Calculated properties

When Hf5Ga in Cmmm, No. 65 is calculated with r2SCAN meta-GGA, the cell volume per atom is 20.7 Å3/atom.

When BaMgSnTe3 in P2_1/m, No. 11 is calculated with r²SCAN+rVV10, the cell volume per atom is 36.8 Å3/atom.

When C6H8N2O in P21/c is calculated with r²SCAN+rVV10, the cell volume per atom is 8.8 Å3/atom. In experiments on C6H8N2O (P21/c), the volume is 9.62 Å³/atom (293 K, diffraction).

When NiFeBr6 in C2/m, No. 12 is calculated with r²SCAN+U+rVV10, the cell volume per atom is 27.0 Å3/atom.

When EuY3Se4 in Pmmm, No. 47 is calculated with r2SCAN meta-GGA, the cell volume per atom is 24.8 Å3/atom.

When Cr4AsP3 in Pmm2 is calculated with r2SCAN meta-GGA, the cell volume per atom is 15.0 Å3/atom.

We ran r2SCAN meta-GGA on FeCoRhGa in F-43m, No. 216 and found that its cell volume per atom is 12.6 Å3/atom.

We ran r²SCAN+rVV10 on Tl4HgI6 in P4/mnc, No. 128 and found that its cell volume per atom is 36.7 Å3/atom. In experiments on Tl4HgI6 (P4/mnc), the volume is 37.56 Å³/atom (diffraction).